Calculated properties

## B20 cobalt monosilicide (No. 198), +1% (001) biaxial strain
PET-OMat-S (machine-learned potential) results
remark: without LO-TO splitting
top zone-centre optical mode: 422 1/cm
measured: unstrained CoSi (P213): highest zone-centre phonon = 420 cm⁻¹ (single crystal, infrared reflectivity)